First-principles data

Q: What does DFT (PBE) give for ZrTiO4 (110) (space group Pmc2_1) (10.7 Å slab)?
A: The ionization energy is 7.32 eV.

Task: estimate the MACE-MPA-0 (machine-learned potential) result for the (100) surface of Sn2SSe (space group Pmn21) (6.2 Å film).
Answer: surface energy 0.38 J/m²

Task: estimate the BLYP result for N substituting for C (next to 2 Hf and 4 Ta) in HfTaC2 (space group P4/mmm) (25% N).
Answer: density of states within about 0.4 eV of the Fermi level 0.308 states/eV per atom

Task: estimate the PET-OMAD-S (machine-learned potential) result for the (10-10) surface of wurtzite MgO (space group P63mc) (14.3 Å film).
Answer: surface energy 1.40 J/m²
When MgO (phase not stated) is measured, the surface energy is 1.2 J/m² (single crystal, 77 K, approximate mean effective surface energy to initiate cleavage, pre-cracked and tested at -196 C, double-cantilever beam cleavage).

Q: What does rev-vdW-DF2 give for Mo4S3Te4Se (space group Pm)?
A: The density is 6.712 g/cm³, the mean distance to the nearest neighbour is 2.529 Å, the lattice constant a is 5.813 Å, the lattice constant b is 3.367 Å, the lattice constant c is 13.52 Å and the β of the conventional cell is 91.11 °.

Q: What does AM05 give for CSi3 (space group P3m1)?
A: The density of states within about 0.4 eV of the Fermi level is 0.200 states/eV per atom.

Task: estimate the r2SCAN meta-GGA result for MoRuNi (100) (space group C2/m) (9.3 Å slab).
Answer: mean distance to the nearest neighbour 2.472 Å, distance between the film's outermost nuclei 8.316 Å and shortest distance between two atoms 2.428 Å

Task: estimate the r²SCAN+rVV10 result for HfZr2N3 (space group P-3m1).
Answer: density of states within about 0.4 eV of the Fermi level 0.314 states/eV per atom

Task: estimate the DFT (PBEsol) result for a neutral O monovacancy (V_O) in spinel Zn2SnO4 (28-atom supercell, elemental reference states).
Answer: formation energy 2.65 eV

Task: estimate the DFT-LDA result for hexagonal InGaO3 (space group P6_3/mmc).
Answer: volume 11.2 Å³ per atom
In experiments on InGaO3 (P63/mmc), the volume is 11.42 Å³/atom (diffraction).

Q: What does PET-OMat-S (machine-learned potential) give for NiSnSb2 (space group R3m)?
A: The lowest optical phonon at the zone centre (negative if imaginary) is 28.28 cm⁻¹.

Task: estimate the rVV10 result for a nanosheet of 2H-TaS2 (4-layer).
Answer: density of states within about 0.2 eV of the Fermi level 0.824 states/eV per atom

Q: What does r²SCAN+D3(BJ) give for WMoSe4 (space group P-6m2)?
A: The elastic constant C44 is 16.91 GPa and the Poisson's ratio (Hill average) is 0.210.

Q: What does HSE06@PBE give for rutile HfO2 (001) (space group P4_2/mnm) (6.4 Å slab)?
A: The computed band gap is 5.84 eV.
As measured, bulk HfO2 (phase not stated) has a band gap of 5.65 eV (indirect).

Task: estimate the DFT (PBEsol) result for MoP2 (100) (space group C2/m) (14.7 Å slab).
Answer: surface energy 1.73 J/m²

Q: What does GW (G0W0 from PBE) give for Sr2ZrTiO6 (space group Fm-3m)?
A: The computed band gap is 3.99 eV.

Task: estimate the PET-OMat-S (machine-learned potential) result for BaHfSbBi (space group R3m).
Answer: bulk modulus 47 GPa

Task: estimate the r2SCAN meta-GGA result for rutile VO2 (space group P42/mnm).
Answer: density of states within about 0.4 eV of the Fermi level 0.461 states/eV per atom, spin polarisation near the Fermi level 99.48 % and largest spin moment on one atom 0.888 μB

Q: What does HSE06@PBE give for a (110)-oriented slab of CdZnTe2 (roughly 9 Å in thickness, outermost Te sites occupied by Se)?
A: The computed band gap is 1.99 eV.

Task: estimate the PET-OMAD-S (machine-learned potential) result for a neutral S monovacancy (V_S) (next to 3 Mg and 1 Zn) in MgZn3S2Se2 (space group P3m1) (32-atom supercell, elemental reference states).
Answer: formation energy 3.80 eV

Q: What does PBE+D3(BJ) give for a nanosheet of Hf3S5Se (space group Cm) (1L nanosheet)?
A: The computed smallest direct gap is 1.119 eV.
In experiments on bulk Hf3S5Se (alloy, P-3m1), the band gap is 1.73 eV (300 K, optical absorption edge).

Q: What does PBE+D3(BJ) give for WMoS4 (space group Pmma)?
A: The lattice constant a is 12.10 Å, the lattice constant b is 3.152 Å and the lattice constant c is 5.459 Å.

Q: What does r2SCAN meta-GGA give for a neutral Na monovacancy (V_Na) in a sheet of NaTiWO4 (28-atom supercell) (remark: doubtful: the average over energy may be far from the value at the Fermi level itself, and can even change the other way)?
A: The spin polarisation near the Fermi level is 41.18 %.

Q: What does DFT (PBEsol) give for L12 TiZn3?
A: The density of states within about 0.2 eV of the Fermi level is 0.773 states/eV per atom and the mean Fermi velocity is 3.592 10⁵ m/s.